Calculated properties

Compound	Symmetry	Case	Functional	Volume [Å³ per atom]	lab value
Pt2ZnSe3	P-3m1	-	DFT (LDA)	18.7	-
Al4HfZrC5	R3m	-2% biaxial strain in the (11-20) plane	SevenNet-l3i5 (machine-learned potential)	11.7	-
Ga2PAs	Pmc21	-	MACE-MPA-0 (machine-learned potential)	22.3	-
InCu3O2	P2	+3.6% biaxial strain in the (001) plane	DFT (LDA)	14.6	-
PbGe	F-43m	+0.75% isotropic strain within the (110) plane	PET-OMat-S (machine-learned potential)	33.9	-
K2NaAlF6 (dipotassium sodium hexafluoroaluminate)	Fm-3m	-2.25% isotropic strain within the (111) plane	PET-MAD-S 1.6 (machine-learned potential)	12.8	unstrained K2NaAlF6 (Fm-3m): volume 13.36 Å³/atom (diffraction)
GeSSe	Cc	-	DFT (PBE)	27.4	-
Al2W3	C2/m	-	EAM (force field)	17.1	-
rocksalt potassium fluoride	-	-	PBE+SOC	19.8	volume 19.11 Å³/atom (diffraction)
W2Re2Se7Te	Pm	-1.5% [100] uniaxial strain	PBE+D3(BJ)	20.2	-
CaPb2Zr3O9	Amm2	-2% uniaxial strain along [010]	MACE-MPA-0 (machine-learned potential)	15.0	-
Ba2MnCrO6	P4/mmm	-	DFT (PBE)	12.4	-